First-principles data

TiN
functional: PBE
atomic volume: 10 Å^3/atom
experimental value: volume = 9.51 Å³/atom (diffraction)

tetragonal Ba2SnTiO6 (P4/mmm), biaxial ε∥ = -1.6%, (001) plane
functional: r²SCAN
atomic volume: 13 Å^3/atom

rhombohedral ordered Sn0.2Si0.8C (R3m)
functional: LAK
remark: doubtful: it includes the strain energy of another functional's geometry
E_f: 0.1 eV atom⁻¹

orthorhombic HfTiNbN3 (Imm2), +1.5% [010]/[100] shear strain
functional: PBEsol
average nearest-neighbor distance ⟨dNN⟩: 2.156 Å
shortest Hf–neighbor distance in the first coordination shell: 2.168 Å
longest Hf–X distance (X = first-shell neighbor): 2.200 Å

CaAl2ZrO6 (P4/mmm)
functional: MACE-MPA-0 (machine-learned potential)
polycrystalline shear modulus in the Voigt-Reuss-Hill approximation: 128.6 GPa
VRH-averaged elastic modulus E: 314.5 GPa
c11: 344.4 GPa
c12: 117.4 GPa
c13: 104.6 GPa
c33: 357.3 GPa

B2NP (P3m1), at 1.5 GPa
functional: r²SCAN+D3(BJ)
relative volume change: -3.024 %

rhombohedral RuNiCu2 (R3m)
functional: r²SCAN
remark: doubtful: it includes the strain energy of another functional's geometry
E_f: 0.2 eV atom⁻¹

rhombohedral Li2TaNbO6 (R-3)
functional: LDA
c13: 114.9 GPa
c33: 299.0 GPa
c44: 115.3 GPa
ν (Hill average): 0.235
longitudinal sound speed in the polycrystalline material: 6.922 km s⁻¹
transverse acoustic velocity vT in polycrystalline form: 4.072 km s⁻¹

SnSi2O6 (C222), at 2.5 GPa
functional: r²SCAN
lattice constant a: 5.166 Å
lattice parameter b: 9.379 Å
cell length c: 5.836 Å
density: 3.182 g/cm^3
average nearest-neighbor distance ⟨dNN⟩: 1.639 Å

orthorhombic ordered Sn0.5Ge0.5O2 (Cmmm), +3% [001] uniaxial strain
functional: GW (G₀W₀@PBE)
computed electronic band gap: 2.3 eV

rhombohedral CoTiO3 (R-3), biaxial ε∥ = -1.5%, (10-10) plane
functional: PBE
cell length c: 13.79 Å
density: 5.042 g/cm^3
average nearest-neighbor distance ⟨dNN⟩: 1.907 Å
shortest Ti–neighbor distance in the first coordination shell: 1.872 Å
longest Ti–X distance (X = first-shell neighbor): 2.115 Å
out-of-plane strain ε⊥ for the (10-10) orientation: 1.458 %
experimental value: unstrained CoTiO3 (R-3): density = 4.986 g/cm³ (X-ray); unstrained CoTiO3 (R-3): a = 5.052, c = 13.939 Å (diffraction)

DyPtBi (F-43m)
functional: PBEsol
atomic volume: 25 Å^3/atom

LiBiO3 (R-3c), at 2.5 GPa
functional: PBEsol
computed Eg (direct): 0.897 eV
experimental value: LiBiO3 (Pccn) at ambient pressure: optical gap = 1.7 eV (diffuse reflectance)

tetragonal LaLuAl2O6 (P4/mmm)
functional: MACE-MPA-0 (machine-learned potential)
E_f: -3.4 eV atom⁻¹

rhombohedral Mn3Cu2TeO8 (R-3m)
functional: PBE+U
E_f: -1.6 eV atom⁻¹

monoclinic TiSiO4 (C2)
functional: PBE
remark: doubtful
electron effective mass m*: 6.62 mₑ